First-principles data

When ordered AlAs$_{0.5}$P$_{0.5}$ in No. 115 (-1.5% uniaxial deformation along [110]) is calculated with PBE+D3(BJ), the mean clamped-ion dielectric constant is 8.821. When InGa$_2$P$_3$ in No. 119 (-2.4% uniaxial deformation along [100]) is calculated with DFT-PBEsol (remark: doubtful), the mean clamped-ion dielectric constant is 10.84 and the isotropically averaged refractive index n(λ → ∞) is 3.293. When Cs3Bi2Br9 in P-3m1 (+4.5% uniaxial strain along [1-100]) is calculated with DFT (r2SCAN), the mean clamped-ion dielectric constant is 3.619 and the isotropically averaged refractive index n(λ → ∞) is 1.902. When rutile-type silicon(IV) oxide is calculated with DFT (LDA), the mean clamped-ion dielectric constant is 3.471. As measured, SiO2 (phase not stated) has an electronic permittivity of 2.37. When MgHgZnS3 in P3m1 (-2.4% biaxial strain in the (0001) plane, other dimensions held) is calculated with DFT-PBEsol (remark: doubtful), the mean clamped-ion dielectric constant is 6.398 and the isotropically averaged refractive index n(λ → ∞) is 2.529. We ran DFT-PBEsol on zinc silicon nitride (ZnSiN$_2$) in No. 160 (remark: doubtful) and found that its mean clamped-ion dielectric constant is 6.101 and its isotropically averaged refractive index n(λ → ∞) is 2.470. Measurements on ZnSiN2 (Pna21) find a refractive index of 2.205 (film, at 676.4 nm, along c, TE max guided mode, assumed to be n_z). We ran DFT-PBE on Hg$_2$ZnTe$_3$ in No. 5 (remark: doubtful) and found that its mean clamped-ion dielectric constant is 12.94 and its isotropically averaged refractive index n(λ → ∞) is 3.597. When ordered Hf$_{0.5}$Ti$_{0.5}$O$_2$ in No. 26 (ε$_{biax}$ = +1.5% in the (100) plane, all other strains zero) is calculated with r²SCAN+D3(BJ)-ATM, the mean clamped-ion dielectric constant is 3.431 and the isotropically averaged refractive index n(λ → ∞) is 1.852. Experimentally, Hf0.5Ti0.5O2 (orthorhombic, Pbcn) has a refractive index of 2.2 (film, at 550 nm, annealed, XPS Hf:Ti 0.38:0.62). We ran DFT-PBEsol on cubic perovskite strontium tin oxide and found that its mean clamped-ion dielectric constant is 4.294, its isotropically averaged refractive index n(λ → ∞) is 2.072 and its birefringence (n$_e$ − n$_o$) is 0.000. We ran DFT-PBEsol on ordered AlP$_{0.5}$As$_{0.25}$Sb$_{0.25}$ in No. 25 (remark: doubtful) and found that its mean clamped-ion dielectric constant is 9.775. When ordered Al$_{0.5}$Ga$_{0.5}$As in No. 156 (constrained to the AlGaP$_2$ lattice) is calculated with DFT-PBEsol (remark: doubtful), the mean clamped-ion dielectric constant is 10.45 and the isotropically averaged refractive index n(λ → ∞) is 3.233. When H4AsF in P63mc is calculated with PBE+D4, the mean clamped-ion dielectric constant is 1.617, the isotropically averaged refractive index n(λ → ∞) is 1.272 and the birefringence (n$_e$ − n$_o$) is 0.084. We ran DFT-PBEsol on yttrium monoaluminate (YAlO$_3$) in No. 167 (ε$_{biax}$ = +1% in the (0001) plane) and found that its mean clamped-ion dielectric constant is 4.283, its isotropically averaged refractive index n(λ → ∞) is 2.070 and its birefringence (n$_e$ − n$_o$) is -0.053. As measured, unstrained YAlO3 (Pnma) has a size of the birefringence of 0.017 (single crystal, at 589 nm). As measured, unstrained YAlO3 (orthorhombic distorted perovskite (Pbnm), Pnma) has an electronic permittivity of 3.625 (single crystal, along b, 300 K, spectroscopic ellipsometry). As measured, unstrained YAlO3 (perovskite) has a refractive index of 1.94 (emission peak 347 nm). When Pb$_3$CdTe$_4$ in No. 166 is calculated with DFT-PBEsol (remark: doubtful), the mean clamped-ion dielectric constant is 28.95 and the isotropically averaged refractive index n(λ → ∞) is 5.380. When half-Heusler TiNiSi is calculated with DFT-PBEsol (remark: doubtful), the mean clamped-ion dielectric constant is 21.31 and the isotropically averaged refractive index n(λ → ∞) is 4.617. We ran PBE+D3(BJ) on molybdenum sulfoselenide (MoSeS) in No. 164 (ε$_{biax}$ = +3.6% in the (0001) plane, all other strains zero) (remark: doubtful) and found that its mean clamped-ion dielectric constant is 13.98 and its isotropically averaged refractive index n(λ → ∞) is 3.739. We ran DFT-PBEsol on zinc-blende aluminium arsenide in No. 216 and found that its mean clamped-ion dielectric constant is 9.597. Experiment gives it an electronic permittivity of 8.16 (300 K). We ran PBE+D3(BJ) on lead(II) metasilicate (PbSiO$_3$) in No. 221 (ε$_{biax}$ = -1.6% in the (111) plane) and found that its mean clamped-ion dielectric constant is 5.833, its isotropically averaged refractive index n(λ → ∞) is 2.415 and its birefringence (n$_e$ − n$_o$) is -0.002. As measured, unstrained PbSiO3 (alamosite, P2/c) has a size of the birefringence of 0.021 (single crystal, at 589 nm). As measured, unstrained PbSiO3 (monoclinic) has a refractive index of 1.961 (at 589 nm, single value). We ran PBE+D3(BJ) on diantimony trisulfide (Sb$_2$S$_3$) in No. 12 (ε$_{biax}$ = +3% in the (001) plane, all other strains zero) (remark: doubtful) and found that its mean clamped-ion dielectric constant is 12.07 and its isotropically averaged refractive index n(λ → ∞) is 3.475. Measurements on unstrained Sb2S3 (amorphous) find a refractive index of 2.943 (at 800 nm, ellipsometry). Measurements on unstrained Sb2S3 (phase not stated) find an electronic permittivity of 9.5 (single crystal, along c, 90 K, far-infrared reflectivity). We ran DFT (LDA) on WMoS2Se2 in P-6m2 (remark: doubtful) and found that its mean clamped-ion dielectric constant is 13.23 and its isotropically averaged refractive index n(λ → ∞) is 3.637. When lithium hydride (LiH) in No. 225 (ε$_{biax}$ = -1% in the (001) plane) is calculated with DFT-PBE, the mean clamped-ion dielectric constant is 4.459, the isotropically averaged refractive index n(λ → ∞) is 2.112 and the birefringence (n$_e$ − n$_o$) is 0.023. Experiment gives unstrained LiH (Fm-3m) an electronic permittivity of 3.61 and a refractive index of 1.9 (prism indices at 436-589 nm extrapolated to infinite wavelength). We ran PBE+D3(BJ) on SbI$_3$Cl$_8$ in No. 2 (+1% uniaxial deformation along [100]) (remark: doubtful) and found that its mean clamped-ion dielectric constant is 4.502 and its isotropically averaged refractive index n(λ → ∞) is 2.122. We ran DFT-PBEsol on SrMgGe in No. 216 (remark: doubtful) and found that its mean clamped-ion dielectric constant is 14.54 and its isotropically averaged refractive index n(λ → ∞) is 3.812. When hexagonal cadmium monosulfide (-2.4% uniaxial deformation along [11-20]) is calculated with DFT-PBEsol (remark: doubtful), the mean clamped-ion dielectric constant is 6.299 and the isotropically averaged refractive index n(λ → ∞) is 2.510. In the lab, unstrained CdS (P63mc) shows an electronic permittivity of 5.27 (298 K) and a refractive index of 2.44 (single crystal, at 633 nm, light polarisation listed as parallel, [100] acoustic wave). When ordered In$_{0.5}$Ga$_{0.5}$S in No. 187 (+1.5% uniaxial deformation along [0001]) is calculated with PBE+D3(BJ) (remark: doubtful), the mean clamped-ion dielectric constant is 6.633 and the isotropically averaged refractive index n(λ → ∞) is 2.576. We ran DFT (LDA) on alpha-lithium aluminium oxide (ε$_{biax}$ = -2.4% in the (0001) plane) and found that its mean clamped-ion dielectric constant is 3.083, its isotropically averaged refractive index n(λ → ∞) is 1.756 and its birefringence (n$_e$ − n$_o$) is -0.034. Measurements on unstrained LiAlO2 (phase not stated) find a refractive index of 1.6038 (at 589 nm, least principal value). We ran DFT-PBE on lead(II) titanate (PbTiO$_3$) in No. 155 (constrained to the PbSnO$_3$ lattice) (remark: doubtful) and found that its mean clamped-ion dielectric constant is 7.824 and its isotropically averaged refractive index n(λ → ∞) is 2.797. Experimentally, unstrained PbTiO3 (P4mm) has an electronic permittivity of 7 (300 K) and a refractive index of 2.6977 (at 589 nm). When ordered In$_{0.75}$Al$_{0.25}$P in No. 160 (ε$_{biax}$ = -2% in the (0001) plane) is calculated with DFT-PBEsol (remark: doubtful), the mean clamped-ion dielectric constant is 10.26 and the isotropically averaged refractive index n(λ → ∞) is 3.204. We ran DFT-PBEsol on halite (common salt) and found that its mean clamped-ion dielectric constant is 2.570, its isotropically averaged refractive index n(λ → ∞) is 1.603 and its birefringence (n$_e$ − n$_o$) is 0.000. Experiment gives it an electronic permittivity of 2.25 (cubic) and a refractive index of 1.5443 (single crystal, at 589 nm, 293 K). We ran r²SCAN+D3(BJ)-ATM on rock-salt calcium monotelluride and found that its mean clamped-ion dielectric constant is 5.937, its isotropically averaged refractive index n(λ → ∞) is 2.437 and its birefringence (n$_e$ − n$_o$) is 0.000. When ordered Mg$_{0.5}$Cd$_{0.5}$S$_{0.5}$Te$_{0.5}$ in No. 160 is calculated with DFT-PBE (remark: doubtful), the mean clamped-ion dielectric constant is 6.313 and the isotropically averaged refractive index n(λ → ∞) is 2.513. We ran DFT (LDA) on B1 lead monotelluride (ε$_{biax}$ = +0.8% in the (111) plane) (remark: doubtful) and found that its mean clamped-ion dielectric constant is 32.70 and its isotropically averaged refractive index n(λ → ∞) is 5.719. In experiments on unstrained PbTe (Fm-3m), the electronic permittivity is 32.8. In experiments on unstrained PbTe (rock salt, Fm-3m), the refractive index is 5.7 (300 K).